First-principles data

Calculations on Al8P7As (R3, rhombohedral) with HSE06@PBE yield a calculated direct band gap of 1.614 eV.
Calculations on bismuth trisulfide (R-3m, rhombohedral) (uniaxially strained by -1% along [11-20]) with LDA yield a calculated direct band gap of 0.424 eV. Measurements on Bi2S3 (Pnma) find a smallest direct gap of 1.7 eV (electrodeposited film).
With PBEsol, we obtain for AlBN2 (P-6m2, hexagonal) a calculated direct band gap of 2.344 eV.
Calculations on GeSiO4 (F-43m, cubic) with HSE06@PBE yield a calculated direct band gap of 6.232 eV.
With HSE03, we obtain for GeIn3SbS7 (P3m1, trigonal) (keeping the GeBi3SbS7 lattice) a calculated direct band gap of 1.306 eV.
Calculations on a sheet of SnSb2S2Te2 with PBEsol yield a calculated direct band gap of 0.476 eV.
With r2SCANh, we obtain for Na2CuScF6 (Fm-3m, cubic) a calculated direct band gap of 1.451 eV.
With HSE06@PBE, we obtain for GeSn2N4 (P21/m) (-1% uniaxial strain along [001]) a calculated direct band gap of 1.846 eV.
With PBE+D3(BJ), we obtain for platinum(IV) sulfide (P-3m1, trigonal) (uniaxially strained by -1% along [11-20]) (remark: doubtful: the gap is so narrow that the bands may be crossed or inverted) a calculated direct band gap of 0.647 eV.
With PBE, we obtain for RbAgGeF6 (P3m1, trigonal) (uniaxially strained by +0.8% along [0001]) a calculated direct band gap of 2.982 eV.
Calculations on InGa3Se4 (P3m1, trigonal) with HSE06+D3(BJ) yield a calculated direct band gap of 1.375 eV.
Calculations on sulphur (P3221, trigonal) with HSE06 yield a calculated direct band gap of 3.145 eV.
Calculations on Mg6SiSnGe (Imm2, orthorhombic) (+2.4% (010) biaxial strain, out-of-plane dimension fixed) with HSEsol (remark: doubtful: the step to a band edge, which was taken from another method's bands, may not hold here) yield a calculated direct band gap of 0.537 eV.
Calculations on monoclinic hafnium dioxide (uniaxially strained by +2.4% along [010]) with PBEsol yield a calculated direct band gap of 3.990 eV. Experimentally, unstrained HfO2 (monoclinic, P21/c) has a smallest direct gap of 5.61 eV (powder, 300 K, diffuse reflectance).
With revPBE, we obtain for RbCaClI2 (P4/mmm, tetragonal) (pressurized to 4 GPa) a calculated direct band gap of 4.144 eV.
Calculations on Sc3AlN4 (P-43m, cubic) with LDA yield a calculated direct band gap of 2.447 eV.
Calculations on CaSr3O8 (R-3, rhombohedral) with LDA yield a calculated direct band gap of 3.044 eV.
Calculations on indium monosulfide (P-6m2, hexagonal) with HSE06@PBE yield a calculated direct band gap of 1.457 eV. As measured, InS (Pnnm) has a smallest direct gap of 2.44 eV (single crystal, 300 K, optical measurements).
Calculations on SbBN2 (P-3m1, trigonal) with rev-vdW-DF2 yield a calculated direct band gap of 2.194 eV.
Calculations on double perovskite cesium silver antimony bromide with LDA yield a calculated direct band gap of 1.809 eV.
With HSE06@PBE, we obtain for a sheet of BiSb3S6 a calculated direct band gap of 1.537 eV.
Calculations on Sn2SSe3 (P3m1, trigonal) ((0001) in-plane biaxial strain of +1%) with PBE yield a calculated direct band gap of 0.744 eV.
Calculations on HgZn7Te8 (Pm, monoclinic) (+3% (010) biaxial strain, out-of-plane dimension fixed) with LDA yield a calculated direct band gap of 0.375 eV.
With HSE06@PBE, we obtain for SnSi7C8 (P3m1, trigonal) ((0001) in-plane biaxial strain of -1.6%) a calculated direct band gap of 3.189 eV.
Calculations on Ba3SrTe4 (Pm-3m, cubic) with revPBE+D3(BJ) yield a calculated direct band gap of 1.644 eV.
Calculations on W4S5Se3 (Pm, monoclinic) (Pm configuration, 45% heteroatomic pairs) with PBE+D3(BJ) yield a calculated direct band gap of 1.243 eV.
With RPBE, we obtain for In2Al3P2As3 (R3m, rhombohedral) ((11-20) in-plane biaxial strain of -0.5%) a calculated direct band gap of 0.760 eV.
Calculations on MgCdZn2O4 (P3m1, trigonal) with r²SCAN yield a calculated direct band gap of 0.828 eV.
With rev-vdW-DF2, we obtain for SnSiO3 (R-3, rhombohedral) a calculated direct band gap of 3.024 eV.
Calculations on a sheet of SnMgO2 (biaxial in-plane strain ε = +2%) with PBE yield a calculated direct band gap of 2.304 eV.
With WC, we obtain for a sheet of germanium monoselenide (biaxial in-plane strain ε = +3%) a calculated direct band gap of 1.292 eV.
With PBEsol, we obtain for a sheet of Al4Te2SeS a calculated direct band gap of 1.174 eV.